iron diboride (FeB2) (space group Pnma), (010) in-plane biaxial strain of -1% | PET-OMat-S+D3(BJ) (machine-learned potential) | volume: 6.9 Å³ per atom; vs experiment: unstrained FeB2 (P6/mmm): volume = 8.12 Å³/atom (diffraction)
In3Ga2P3As2 (space group Imm2), +0.75% biaxial strain in the (010) plane | LDA | volume: 23.8 Å³ per atom
ordered GaSe0.25S0.75 (space group P3m1), (0001) in-plane biaxial strain of +1.6% | PET-MAD-S 1.6+D3(BJ) (machine-learned potential) | volume: 22.6 Å³ per atom
Mg3S2Se (space group P-3m1) | PBE+D3(BJ) | volume: 18.0 Å³ per atom
Ru4Ir (space group I4/mmm) | PET-OMat-S (machine-learned potential) | volume: 13.9 Å³ per atom
MnZnOS (space group P3m1), -0.75% strain applied along the [0001] axis | PBE | volume: 16.7 Å³ per atom
lead(II) zirconate (PbZrO3) (space group Amm2), -1.6% strain applied along the [100] axis | PBE | volume: 14.8 Å³ per atom; vs experiment: unstrained PbZrO3 (Amm2): volume = 14.36 Å³/atom (diffraction)
ordered In0.25Ga0.75N (space group Cm), (100) in-plane biaxial strain of -3% | PBEsol | volume: 11.8 Å³ per atom
Suzuki-type Li6CoCl8, (111) in-plane biaxial strain of -0.8% | PBEsol | volume: 17.2 Å³ per atom; vs experiment: unstrained Li6CoCl8 (Fm-3m): volume = 17.99 Å³/atom (diffraction)
tetragonal strontium zirconium trioxide, -3% strain applied along the [110] axis | rigid-ion Morse (force field) | volume: 13.8 Å³ per atom; vs experiment: unstrained SrZrO3 (Pnma): volume = 13.79 Å³/atom (diffraction)
Ga7YP8 (space group P3m1) | r2SCAN | volume: 21.7 Å³ per atom
ordered Zn0.75Hg0.25Te (space group P-43m), chemically ordered, P-42m | Stillinger-Weber (force field) | volume: 29.6 Å³ per atom
RbYS2 (space group R-3m), (11-20) in-plane biaxial strain of -2% | PBE | volume: 26.9 Å³ per atom; vs experiment: unstrained RbYS2 (R-3m): volume = 26.95 Å³/atom (302 K, diffraction)
TiMo (space group Cmmm), -0.5% strain applied along the [010] axis | SevenNet-l3i5 (machine-learned potential) | volume: 16.1 Å³ per atom
Sc3YAlN5 (space group R3m) | r2SCAN+rVV10 | volume: 11.3 Å³ per atom
ordered Mg0.1Cd0.1Zn0.8Se (space group P3m1), (10-10) in-plane biaxial strain of -1.5% | r2SCAN | volume: 23.3 Å³ per atom
In2TeP (space group Imma), under 8 GPa | r2SCAN+D3(BJ) | volume: 22.8 Å³ per atom
BiRuO3 (space group R3c), (0001) in-plane biaxial strain of +3% | PBEsol | volume: 12.1 Å³ per atom
Pb2SnTiO6 (space group P4/mmm) | PBE | volume: 13.5 Å³ per atom
Ag7MnAs4 (space group P-42m), under 1 GPa | PBE | volume: 20.7 Å³ per atom
Ge2BiSbTe5 (space group Cm), (001) in-plane biaxial strain of -1.5% | PBEsol | volume: 29.8 Å³ per atom
SmV2Ga2Al8 (space group Cmcm) | PBE | volume: 17.3 Å³ per atom
WTeO6 (space group P4cc) | PET-MAD-S 1.6 (machine-learned potential) | volume: 13.1 Å³ per atom
PtNiSe2 (space group R3m) | PBE+D3(BJ) | volume: 17.7 Å³ per atom
dipraseodymium trioxide (Pr2O3) (space group P-3m1), -1.5% strain applied along the [1-100] axis | PBEsol | volume: 14.5 Å³ per atom; vs experiment: unstrained Pr2O3 (P321): volume = 15.40 Å³/atom (diffraction)
NaCuClBr (space group R3m) | PBE (remark: doubtful) | volume: 22.6 Å³ per atom
ZnPbAl (space group P4mm) | PBEsol | volume: 22.1 Å³ per atom
LaY3O6 (space group Cm), -0.8% strain applied along the [001] axis | PBEsol | volume: 13.9 Å³ per atom
tungsten(VI) sulfide (WS3) (space group Pm-3m) | PET-MAD-S 1.6 (machine-learned potential) | volume: 25.3 Å³ per atom
Re2MoO9 (space group P4/mmm), (001) in-plane biaxial strain of -1.2% | PBE | volume: 13.4 Å³ per atom
CrMnB8 (space group C2/m), +0.5% biaxial strain in the (001) plane | PBEsol | volume: 7.3 Å³ per atom
ytterbium(II) hydride (YbH2) (space group Pnma), -2% strain applied along the [100] axis | MACE-MPA-0 (machine-learned potential) | volume: 11.1 Å³ per atom; vs experiment: unstrained YbH2 (Pnma): volume = 11.84 Å³/atom (diffraction)